Computed values

1. magnesium tin oxide (MgSnO2) (P4/nmm): hybrid DFT (HSE06) theoretical smallest direct gap 2.790 eV
2. willemite-II Si3N4 (I-43d), +1% uniaxial strain along [001]: DFT (PBE) theoretical band gap 4.01 eV [measured: unstrained Si3N4 (amorphous): band gap = 5.0 eV (298 K)]
3. nickel niobium sulfide (NiNb2S5) (Cmcm), -1.5% isotropic strain within the (010) plane: PBE+D3(BJ) longest distance from Nb to its first shell of neighbours 2.727 Å, strain normal to the (010) plane 1.104 %
4. Cd4SSe2Te (Pm): DFT (PBEsol) lattice constant a 7.057 Å, lattice constant b 4.327 Å, lattice constant c 7.495 Å, density 5.568 g/cm³, mean distance to the nearest neighbour 2.600 Å, β of the conventional cell 90.12 °
5. L12 ZrIr3 (Pm-3m): DFT (PBE) volume 15.7 Å³ per atom [measured: volume = 15.29 Å³/atom (diffraction)]
6. double perovskite Ba2MgWO6: HSE06@PBE theoretical smallest direct gap 4.745 eV
7. PdCo2 intermetallic (P-3m1): PET-OMat-S (machine-learned potential) lowest optical phonon at the zone centre (negative if imaginary) 89.67 cm⁻¹
8. V4CN3 (Pm-3m), under 7.5 GPa: GFN1-xTB (tight binding) bulk modulus 207 GPa
9. TiTaW intermetallic (Imma): EAM (force field) shear modulus (Hill average) 73.28 GPa, Young's modulus (Hill average) 194.2 GPa
10. HfZr3O8 (Pmmm), at 9 GPa: WC theoretical band gap 3.38 eV
11. GeSi2O6 (C222), in the unit cell of SnSi2O6: vdW-DF-cx theoretical smallest direct gap 3.614 eV
12. barium strontium titanium oxide (BaSrTi2O6) (Cm), sheared by +5.4% between the [100] and [010] axes: hybrid DFT (HSE06) theoretical band gap 3.58 eV [measured: BaSrTi2O6 (alloy, Pm-3m): band gap = 3.46 eV (film, optical absorption edge)]
13. zinc-blende AgI, starting from the I-4m2 structure: DFT (PBE) (remark: doubtful: it includes the strain energy of another functional's geometry) energy relative to the wurtzite structure -0.94 meV/atom
14. Hf4ZnSn intermetallic (C2/m), +3% (001) biaxial strain, out-of-plane dimension fixed: revPBE density of states within about 0.2 eV of the Fermi level 0.474 states/eV per atom, energy relative to the unstrained cell 27.29 meV/atom, mean in-plane stress, positive in tension 6.356 GPa
15. Ga4PAs2Sb (P3m1): DFT (r2SCAN) bulk modulus 68 GPa
16. cobalt nickel silicide (CoNiSi2) (P4/mmm), -3.6% (100) biaxial strain, out-of-plane dimension fixed: PET-OMat-S (machine-learned potential) (remark: without LO-TO splitting) top optical phonon 430 cm⁻¹
17. nickel oxide (NiO), two-dimensional (2D) nanosheet, +2.4% in-plane uniaxial strain perpendicular to the shortest lattice vector: DFT (PBEsol) mean distance to the nearest neighbour 1.866 Å, height between the outermost atoms 0.031 Å, shortest distance from O to its first shell of neighbours 1.866 Å, longest distance from O to its first shell of neighbours 1.932 Å, transverse strain in the plane -1.069 %
18. AlBNP (Cm), +1% strain along the [001] axis, no transverse cell relaxation: DFT (r2SCAN) (remark: doubtful: the gap is so narrow that the bands may be crossed or inverted) theoretical smallest direct gap 0.332 eV
19. orthorhombic tridymite (SiO2) (C2221), ε_[010] = +1.5%, uniaxial: DFT (PBEsol) (remark: doubtful) lattice constant c 8.295 Å, mean transverse strain -0.084 % [measured: SiO2 (C2221): a = 5.034, b = 8.755, c = 8.212 Å (diffraction, on the paper's own axes)]
20. potassium lithium manganese oxide (KLiMn3O6) (C2): HSEsol (remark: doubtful: the run may have ended in a false, metastable or unconverged electronic or spin state) largest spin moment on one atom 3.722 μB
21. cadmium zinc telluride (Cd2ZnTe3) (P3m1), -1.2% isotropic strain within the (0001) plane: DFT (PBE) strain normal to the (0001) plane 0.838 %
22. Mn10Fe2InGa3 intermetallic (Pm): DFT (PBE) energy of formation 0.11 eV per atom
23. Sc2O2Se (I4/mmm): DFT-LDA bulk modulus 114 GPa
24. CaGa2S4 (Cccm), +1.5% uniaxial strain along [100], other dimensions held: PET-OMAD-S (machine-learned potential) energy relative to the unstrained cell 1.790 meV/atom, uniaxial stress, positive in tension 1.766 GPa